DFT results

## tetragonal HfSc2Cu in P4/mmm
PBEsol+SOC results
density of states within about 0.4 eV of the Fermi energy: 1.136 states/eV per atom

## monoclinic Ag2SnAsP in P2/m, 1 + 1 superlattice
OFR2 results
remark: doubtful: the k-mesh, or the interpolation on it, may be too coarse
density of states within about 0.4 eV of the Fermi energy: 0.395 states/eV per atom

## tetragonal ordered YTa0.5Nb0.5O4 in I-4, 1 + 1 superlattice
hybrid DFT (HSE06) results
lowest photon energy hν with α ≥ 10 μm⁻¹: 5.899 eV
optical reflectivity at a wavelength of 589 nm: 12.26 %
refractive index at 589 nm: 2.078
589 nm extinction coefficient: 0.000
refractive index at 193 nm: 2.878
193 nm extinction coefficient: 0.478

## cubic HfFeIrAl in F-43m
hybrid DFT (HSE06) results
theoretical VBM–CBM gap: 1.52 eV

## orthorhombic lead diselenide (PbSe2) in Pnnm
G0W0+BSE results
median energy of optical transitions: 3.183 eV

## tetragonal Cr2Mn3Al in P4/mmm
hybrid DFT (HSE06) results
theoretical VBM–CBM gap: 0.00 eV

## Y2InGaC2O2 in P3m1, 2 + 2 superlattice
MACE-MPA-0 (machine-learned potential) results
formation energy per atom: -1.27 eV atom⁻¹

## tetragonal Fe2CuCo2NiCdGa in P-4m2, 2 + 2 superlattice
PBEsol+DMFT results
theoretical VBM–CBM gap: 0.00 eV

## tetragonal WNi3 in P4/mmm
DFT-PBEsol results
density of states within about 0.4 eV of the Fermi energy: 1.500 states/eV per atom

## tetragonal ordered MgAgAs0.5P0.5 in P4mm, 1 + 1 superlattice
PET-OMAD-S (machine-learned potential) results
G_Hill: 29.68 GPa
aggregate Young's modulus Y (VRH): 78.83 GPa
frequency of the highest optical mode at Γ in the computed cell: 288.0 cm^-1
Poisson's ratio (Voigt–Reuss–Hill average): 0.328
polycrystalline longitudinal sound velocity: 4.508 km/s
transverse acoustic velocity v_T in polycrystalline form: 2.280 km/s

## tetragonal Ba2Cd in I4/mmm
hybrid DFT (HSE06) results
theoretical VBM–CBM gap: 0.00 eV

## orthorhombic HfTiIr in Imma
PET-OMat-S (machine-learned potential) results
Θ_D (elastic): 306.1 K

## B2 PdAl in Pm-3m
rev-vdW-DF2 results
density of states within about 0.4 eV of the Fermi energy: 0.319 states/eV per atom

## cubic HfMn4Zn in F-43m
DFT (r2SCAN) results
remark: doubtful: a missing or small moment may come from starting with too little spin, or none
K_0: 219 GPa

## tetragonal RbAuC2 in P42/mmc
PET-OMAD-S (machine-learned potential) results
formation energy per atom: 0.28 eV atom⁻¹

## AgNiIn2 in P-6m2
hybrid DFT (HSE06) results
theoretical VBM–CBM gap: 0.00 eV

## tetragonal NbMo4 in I4/m
SG4 results
density of states within about 0.4 eV of the Fermi energy: 0.535 states/eV per atom

## rhombohedral NaTmSe2 in R-3m
PBEsol+SOC results
density of states within about 0.4 eV of the Fermi energy: 1.639 states/eV per atom
maximum local spin moment: 1.419 Bohr magnetons
magnitude of the largest atomic orbital magnetic moment: 2.488 Bohr magnetons

## orthorhombic ordered CsBa0.5Sr0.5Sb in Pmma, 2 + 2 superlattice
DD-r2SCANH results
theoretical VBM–CBM gap: 2.07 eV

## δ′-niobium mononitride in P63/mmc
RPA@r2SCAN results
formation energy per atom: -1.22 eV atom⁻¹
lab value: NbN (phase not stated): formation enthalpy -246.7 kJ/mol (298 K)

## MnP-type iridium monosilicide in Pnma
DFT (r2SCAN) results
formation energy per atom: -0.73 eV atom⁻¹
lab value: formation enthalpy -129 kJ/mol

## cubic Ta6RhSb in Pm-3, 1 + 1 superlattice
MS-B86bl results
density of states within about 0.4 eV of the Fermi energy: 1.035 states/eV per atom

## monoclinic Hf4Mo in C2/m
DFT (r2SCAN) results
density of states within about 0.4 eV of the Fermi energy: 0.945 states/eV per atom

## cubic Ta6GaPt in Pm-3
DFT (r2SCAN) results
density of states within about 0.4 eV of the Fermi energy: 1.020 states/eV per atom

## LaAgIn3 in I4mm
DFT-PBEsol results
density of states within about 0.4 eV of the Fermi energy: 0.336 states/eV per atom
G_Hill: 27.25 GPa
aggregate Young's modulus Y (VRH): 72.11 GPa
second-order elastic constant C11: 88.27 GPa
second-order elastic constant C12: 53.03 GPa
second-order elastic constant C13: 56.97 GPa

## triclinic ordered PbSi2.5Ge2.5 in P-1, 2 + 2 superlattice
DFT (r2SCAN) results
cell volume per atom: 24.1 Å3/atom

## Pt2Mo-type MoNi2 in Immm
DFT (r2SCAN) results
K_0: 256 GPa

## cubic Ti2FeIr in Fm-3m
DFT (r2SCAN) results
magnetization M: 0.21 Bohr magnetons per atom

## rhombohedral ordered ScTa0.5Nb0.5N2 in R3m, 1 + 1 superlattice
DFT (LDA) results
density of states within about 0.4 eV of the Fermi energy: 0.102 states/eV per atom

## orthorhombic ordered Co2Zr0.5Ti0.5Si2 in Pmmn, 2 + 2 superlattice
DFT (r2SCAN) results
cell volume per atom: 12.9 Å3/atom

## monoclinic Sb3TeS in P2/m, 1 + 1 superlattice
SCAN results
density of states within about 0.4 eV of the Fermi energy: 0.414 states/eV per atom

## zinc blende boron phosphide in F-43m
DFT (r2SCAN) results
cell volume per atom: 11.6 Å3/atom
lab value: volume 11.68 Å³/atom (diffraction)